At the HISS+SOC level, C2Hf4InSe (P-6m2) shows an electronic density of states near the Fermi level (within about 0.2 eV) of 0.131 states/eV per atom. Measurements on unstrained OZn (wurtzite, P63mc) find a band gap of 3.35 eV (300 K, direct). According to r²SCAN50, rocksalt OZn (-0.5% uniaxial strain along [001]) has a theoretical minimum vertical band gap of 7.865 eV, a ΔE vs. the undeformed cell of 0.140 meV atom⁻¹ and a σ_uniaxial (tensile > 0) of -0.968 GPa. According to MACE-MPA-0 (machine-learned potential), the Mo-Ru compound MoRu3 (P63/mmc) (on the lattice of MoCo3) has a wavenumber of the lowest-lying optical phonon at the Brillouin zone centre (negative if imaginary) of 164.6 cm^-1. According to PBEsol, the scandium niobium oxide ScNbO4 (C2/m) has a shear modulus (VRH average) of 51.72 GPa, an aggregate Young's modulus Y (VRH) of 140.4 GPa, a Voigt-Reuss-Hill Poisson ratio ν_VRH of 0.357, a polycrystalline longitudinal sound velocity of 7.527 km s⁻¹ and a shear sound speed (polycrystalline) of 3.544 km s⁻¹. At the r2SCAN level, inverse perovskite Er3InN shows a formation energy per atom of -1.21 eV/atom. According to LDA, the Sc-Mn-Pb compound ScMn3Pb2 (P-3m1) (remark: not the ground state; doubtful: it includes the strain energy of another functional's geometry) has a mixing energy relative to Sc2Pb and Mn2Pb in the P63/mmc structure of -154.6 meV atom⁻¹. At the PET-OMAD-S+D3(BJ) (machine-learned potential) level, MgZn2Te3 (Imm2) (remark: without LO-TO splitting) shows a highest Γ-point phonon frequency of 277 cm^-1. At the r²SCAN+D3(BJ) level, Li2MgCdBiSb (Pmm2) shows a cell volume per atom of 24.9 Å3/atom. At the mTASK level, In2S2Se (Immm) (on the lattice of Sc2S2Se) shows a theoretical VBM–CBM gap of 1.21 eV. At the LDA level, Br3Cl3Ge2Sr (Cm) (remark: doubtful: it includes the strain energy of another functional's geometry) shows a mixing energy relative to SrGe2Br6 and SrGe2Cl6 in the C2/m structure of -2.770 meV atom⁻¹. At the HLE17 level, ordered W0.75Mo0.25Si2 (P4/mmm) shows an electronic density of states near the Fermi level (within about 0.4 eV) of 0.106 states/eV per atom. According to rVV10, the Al-Rh-Ni compound AlRh2Ni (P4/mmm) has an electronic density of states near the Fermi level (within about 0.4 eV) of 1.065 states/eV per atom. According to PBEsol, MgLaZnIn2 (I4mm) (remark: without LO-TO splitting) has a highest Γ-point phonon frequency of 314 cm^-1. According to r2SCAN, the Y-Cu-Al compound YCu2Al (R-3m) (remark: doubtful: two programs disagree under PBEsol) has a unit cell dimension c of 13.32 Å. According to TASK, sanmartinite (O4WZn) (+2% uniaxial strain along [010]) has a theoretical minimum vertical band gap of 3.893 eV. According to optB88-vdW, Al3In3N5Sb (Cm) (remark: doubtful: it includes the strain energy of another functional's geometry) has a formation energy per atom of -0.48 eV/atom. At the PBEsol level, Cs2NaZnF6 (Fm-3m) shows a volumetric mass density of 4.753 g/cc, an average nearest-neighbor distance ⟨d_NN⟩ of 2.231 Å, a unit cell dimension a of 8.681 Å and an average nearest-neighbor distance at the 12-coordinate Cs site of 3.076 Å. At the SevenNet-0 (machine-learned potential) level, Ba4Pd4Se3Te (Imm2) shows a cell volume per atom of 27.7 Å3/atom. According to r²SCAN+SOC, the Sc-Ni-Au compound ScNi4Au (F-43m) (+1.2% uniaxial strain along [111]) has an electronic density of states near the Fermi level (within about 0.2 eV) of 0.950 states/eV per atom, a ΔE vs. the undeformed cell of 1.309 meV atom⁻¹ and a σ_uniaxial (tensile > 0) of 2.810 GPa. According to MACE-MPA-0 (machine-learned potential), Ti3Cu (Pm-3n) (on the lattice of Ti3Au) has a wavenumber of the lowest-lying optical phonon at the Brillouin zone centre (negative if imaginary) of 127.5 cm^-1. In experiments on GeTe (R3m), the formation enthalpy is -49.5 kJ/mol (powder, 298 K). At the rVV10 level, GeTe (Pnma) shows a formation energy per atom of -0.11 eV/atom. At the r2SCAN level, Li2YLuSeS3 (Pm) shows a theoretical VBM–CBM gap of 2.25 eV. In the lab, BN (cubic, F-43m) shows a hole mobility of 500 cm²/(V s) (5e+18 carriers per cm³, Hall mobility, p-type). In the lab, BN (cubic, F-43m) at ambient pressure shows a hole mobility of 500 cm²/(V s) (300 K). In the lab, BN (zincblende, F-43m) shows an electron mobility of 200 cm²/(V s) (n-type, highest achieved, donor density 6e16 cm-3). According to PBEsol on HSE06 bands+SOC, rhombohedral BN (at 1.5 GPa) has an isotropic average of the electron mobility at room temperature of 285.3 cm²/Vs, an ab-plane electron mobility μ_e at room temperature of 334.2 cm²/Vs, an electron mobility along the c axis at room temperature of 187.3 cm²/Vs, a hole mobility μ_h at room temperature (averaged over directions) of 140.6 cm²/Vs, a mobility of holes parallel to the basal plane at room temperature of 194.2 cm²/Vs and a mobility of holes in the c direction at room temperature of 33.26 cm²/Vs. At the LDA (VWN) level, cubic perovskite BaMoO3 (Pm-3m) (+2.4% biaxial strain in the (001) plane) shows an electronic density of states near the Fermi level (within about 0.2 eV) of 0.404 states/eV per atom. According to SG4, Ra2SrCaBr8 (C2/m) (remark: doubtful: it includes the strain energy of another functional's geometry) has a mixing energy relative to RaSrBr4 and RaCaBr4 in the R-3m structure of 1.232 meV atom⁻¹. At the DD-RSH-CAM level, I6NaRbTe (P312) shows a theoretical minimum vertical band gap of 3.535 eV. According to PET-MAD-S 1.6 (machine-learned potential), Al3As2InSb2 (Cm) has a cell volume per atom of 27.4 Å3/atom. At the PBEsol level, ordered In0.25Al0.75P (Amm2) (at 6 GPa) shows a wavenumber of the lowest-lying optical phonon at the Brillouin zone centre (negative if imaginary) of 54.26 cm^-1, an average lattice thermal conductivity at room temperature of 24.10 W/m-K and an isotropic average of the lattice thermal conductivity tensor at room temperature in the absence of isotopic disorder of 24.14 W/m-K. At the r²SCAN+SOC level, the yttrium titanium phosphide YTiP2 (R-3m) shows an electronic density of states near the Fermi level (within about 0.2 eV) of 0.538 states/eV per atom and an average electron speed at the Fermi level of 4.230 10⁵ m/s. According to MS2, C2Nb4SiSn (P-6m2) (remark: doubtful: it includes the strain energy of another functional's geometry) has a formation energy per atom of -0.53 eV/atom. According to GAM, V (Fm-3m) has an electronic density of states near the Fermi level (within about 0.2 eV) of 1.760 states/eV per atom, an average electron speed at the Fermi level of 3.181 10⁵ m/s and a total energy with respect to the body-centered cubic phase of 229.3 meV atom⁻¹. According to HISS, As4GaIn4P (R3m) (+3% biaxial strain in the (0001) plane) has a theoretical minimum vertical band gap of 0.644 eV, a ΔE vs. the undeformed cell of 20.93 meV atom⁻¹ and an average in-plane stress (tensile positive) of 4.066 GPa.